First-principles data

We ran DFT-PBEsol on Sr2FeMoO6 (P4/mmm, tetragonal) (33% unlike-species pairs, P4/mmm ordering) and found that its magnetic moment is 0.3 μB/atom. Measurements on Sr2FeMoO6 (B-site ordered tetragonal double perovskite, I4/m) find a saturation moment per atom of 0.38 μB (ceramic, 5 K, SQUID magnetometry).
When CoCu5 (P4/mmm) is calculated with DFT-PBEsol, the magnetic moment is 0.3 μB/atom.
When Co5Ni3 (Cmmm, orthorhombic) is calculated with SCAN+rVV10 (remark: doubtful: the run may have ended in a false, metastable or unconverged electronic or spin state), the magnetic moment is 1.4 μB/atom.
We ran DFT-PBEsol on CoIn4Cu5 (P3m1, trigonal) (at the lattice parameters of CoAg4Cu5) and found that its magnetic moment is 0.1 μB/atom.
We ran AM05+SOC on UAsTe (P4/nmm, tetragonal) (ε_biax = +3% in the (001) plane) and found that its magnetic moment is 0.6 μB/atom. Measurements on unstrained UAsTe (I4/mmm) find a saturation moment per atom of 0.43 μB (magnetization).
We ran DFT (LDA) on MnFe3Al2 (Cmmm, orthorhombic) (external pressure of 8 GPa) and found that its magnetic moment is 0.2 μB/atom.
When Mn5Ga2C3 (R-3m, rhombohedral) is calculated with DFT-r2SCAN, the magnetic moment is 1.1 μB/atom.
We ran DFT (LDA) on HfMnCoSn (F-43m) (on the lattice of TiMnCoSn) and found that its magnetic moment is 0.0 μB/atom.
When FeIr3 (Pm-3m, cubic) is calculated with DFT-PBEsol, the magnetic moment is 0.2 μB/atom.
When NpCl3 (P6_3/m, hexagonal) (under uniaxial strain of +1% in the [0001] direction) is calculated with DFT-PBEsol, the magnetic moment is 1.0 μB/atom.
When Mn23C6 (Fm-3m) (at 6 GPa) is calculated with DFT-r2SCAN (remark: doubtful), the magnetic moment is 0.8 μB/atom.
We ran HSEsol on Pr2O2Se (P-3m1, trigonal) (at the lattice parameters of Pr2O2S) and found that its magnetic moment is 0.8 μB/atom.
When FeCoPd4Ni5 (Cm, monoclinic) (ε_biax = -1.5% in the (001) plane) is calculated with DFT-r2SCAN, the magnetic moment is 0.9 μB/atom.
We ran rMS-RPBEl on FeCo2Al (P4/mmm, tetragonal) and found that its magnetic moment is 1.2 μB/atom. In the lab, FeCo2Al (Fm-3m) shows a saturation moment per atom of 1.38 μB.
When Fe2Co4Si3Ge (Pmm2) (+2% uniaxial strain along [001], other dimensions held) is calculated with DFT-r2SCAN, the magnetic moment is 0.6 μB/atom.
When Mn2InN (P63/mmc) is calculated with v2-sregTM (remark: not the ground state), the magnetic moment is 1.0 μB/atom.